Compound, Space group, Theory, Result, measured
Ta2MoB6, "P6/mmm, #191", r2SCAN, largest atomic moment 0.31 μB; magnetisation 0.06 T; size of the spin polarisation at Fermi level 3 %; lead of parallel spins over the best other order -3 meV per magnetic atom, -
UGa2, "P6/mmm, #191", r2SCAN, largest atomic moment 2.56 μB; magnetisation 0.00 T; size of the spin polarisation at Fermi level 0.0 %; lead of parallel spins over the best other order -93 meV per magnetic atom, "ordered moment 3 μB (for U, give or take 0.2, by neutron diffraction, on a powder), saturation moment per atom 0.98 μB (single crystal, 2 K, SQUID magnetometry)"
AcBeGe, "P6_3/mmc, #194", r2SCAN+rVV10, largest atomic moment 0.15 μB; magnetisation 0.11 T; size of the spin polarisation at Fermi level 26 %; lead of parallel spins over the best other order 24 meV per magnetic atom, -
AgCrO4, "Cmcm, #63", r2SCAN+U, largest atomic moment 0.39 μB; magnetisation 0.00 T; lead of parallel spins over the best other order -48 meV per magnetic atom, -